First-principles data

intermetallic Al3Sc (Pm-3m), L12 structure, under a constant hydrostatic pressure of 4 GPa / r2SCAN / lattice parameter a: 4.030 angstrom; vs experiment: Al3Sc (L12 ordered cubic, Pm-3m) at ambient pressure: a = 4.103 Å (300 K)
wurtzite GaN with 4.17% Cr on the cation sublattice, stress-free, one quasi-random Ga46Cr2N48 cell / r2SCAN (remark: not checked against measurements) / lattice parameter a: 3.190 angstrom / c-axis lattice constant: 5.176 angstrom
layered hexagonal (held flat) AlN with Ca on 25% of the cation sites and Ge on 25% of the cation sites, stress-free, one quasi-random Al24Ca12Ge12N48 cell / PBEsol (remark: not checked against measurements) / lattice parameter a: 3.475 angstrom / c-axis lattice constant: 4.416 angstrom
TiO2:Mg,W (rutile, 1 Mg_Ti + 1 W_Ti in 16 f.u.), lowest arrangement found, stress-free, space group Fmm2, the ideal rutile cell's axes a ≤ b / PBEsol (remark: not checked against measurements) / lattice parameter a: 4.606 angstrom / length of lattice vector b: 4.606 angstrom / c lattice parameter: 2.948 angstrom / formula-unit volume: 31.28 Å³ / maximum absolute deviation of the lattice angles α, β, γ from 90°: 0.2 deg
perovskite-type SrTiO3/SrHfO3 superlattice with (110) interfaces, 2 and 2 cation planes in turn, stress-free, space group Pc, pseudocubic axes a ≤ b / r²SCAN+rVV10 (remark: not checked against measurements) / lattice parameter a: 3.984 angstrom / length of lattice vector b: 3.984 angstrom / c lattice parameter: 4.027 angstrom / formula-unit volume: 63.91 Å³ / mean angle subtended at a shared anion by adjacent octahedral cations: 162.9 deg / maximum absolute deviation of the lattice angles α, β, γ from 90°: 0.1 deg
rock salt-type AlN:Zn,Ge (16.7% Zn, 16.7% Ge, relative to all cations), stress-free, one quasi-random Al32Zn8Ge8N48 cell / LDA (remark: not checked against measurements) / lattice parameter a: 4.079 angstrom
polar orthorhombic (Pca21) HfO2 with La on 12.5% of the cation sites and compensating vacancies on 3.12% of the O sites, (001) film at +2% biaxial strain, one quasi-random Hf28La4O62 cell / PBEsol (remark: not checked against measurements; the polar phase is strongly distorted) / lattice parameter a: 5.366 angstrom / unit-cell dimension along the b axis: 5.193 angstrom / c-axis lattice constant: 5.078 angstrom
rock salt-type ZnO:Li,In (25% Li, 25% In, relative to all cations), stress-free, one quasi-random Zn24Li12In12O48 cell / PBEsol (remark: not checked against measurements) / lattice parameter a: 4.347 angstrom
zinc blende GaN co-doped with 25% Sr and 25% Ge on the cation sites, stress-free, one quasi-random Ga24Sr12Ge12N48 cell / LDA (remark: not checked against measurements) / lattice parameter a: 4.696 angstrom
anatase-type TiO2 containing 1 interstitial H and 1 Ti-site Nd for every 16 formula units, lowest arrangement found, stress-free, space group Pm, the ideal anatase cell's axes a ≤ b / LDA (remark: not checked against measurements) / lattice parameter a: 3.737 angstrom / length of lattice vector b: 3.760 angstrom / c lattice parameter: 9.851 angstrom / formula-unit volume: 34.60 Å³ / maximum absolute deviation of the lattice angles α, β, γ from 90°: 0.6 deg
rock salt AlN with Fe on 8.33% of the cation sites, stress-free, one quasi-random Al44Fe4N48 cell / r2SCAN (remark: not checked against measurements; an electronic state is unsure) / lattice parameter a: 4.061 angstrom
planar-constrained hexagonal h-AlN with 4.17% of the cations replaced by In and 4.17% by Y, stress-free, one quasi-random Al44In2Y2N48 cell / LDA (remark: not checked against measurements) / lattice parameter a: 3.323 angstrom / c-axis lattice constant: 4.194 angstrom